Computed values

Crystal & Space group & Case & Functional & Remark & V/N [Å3/atom] & experiment \\
\hline
La$_4$Zn$_2$Al & R$\bar{3}$m & - & GGA-PBEsol & - & 27.4 & - \\
GeHfS$_2$Te$_2$ & P$\bar{3}$m1 & - & rev-vdW-DF2 & - & 23.9 & - \\
C$_{38}$H$_{52}$N$_2$Te$_2$ & P$\bar{1}$ & - & rVV10 & doubtful: the cell isn't fully relaxed & 8.9 & - \\
Ag2CdSnSTe3 & Cm & Cm order with 50% unlike pairs & HSE & - & 31.6 & - \\
cesium tetrafluoroaurate & P4/mmm & - & SevenNet-0 (machine-learned potential) & - & 21.3 & - \\
Pu$_2$InSi & P4/mmm & - & r²SCAN & not the ground state & 23.8 & - \\
krypton & Fm$\bar{3}$m & - & LDA & - & 37.8 & - \\
silver zinc tin sulfide & Aem2 & - & WC & - & 22.8 & - \\
Ir$_3$Cu$_7$ & Cm & - & GGA-PBEsol & - & 12.3 & - \\
LuSe$_2$ & Pmmn & +1.5% [100] uniaxial strain & GGA-PBEsol & - & 21.3 & - \\
Sr$_3$Ga$_2$Cu$_2$O$_5$Se$_2$ & I4/mmm & -0.5% [100] uniaxial strain & SevenNet-l3i5 (machine-learned potential) & - & 15.5 & - \\
α-TeVO4 & P21/c & +1.5% biaxial strain in the (100) plane & GGA-PBEsol & - & 12.5 & unstrained TeVO4 (P21/c): volume 13.41 Å³/atom (diffraction) \\
Fe$_3$Co$_3$Pt$_2$ & Pmm2 & - & MACE-MPA-0 (machine-learned potential) & - & 13.0 & - \\
Rb2TlRuF6 & Fm-3m & - & SevenNet-l3i5 (machine-learned potential) & - & 20.2 & - \\
Ge$_5$C & Fmmm & - & GFN1-xTB (tight binding) & - & 21.1 & - \\
Sr$_2$CoGe & R3m & -1% [0001] uniaxial strain & PBEsol+SOC & - & 29.5 & - \\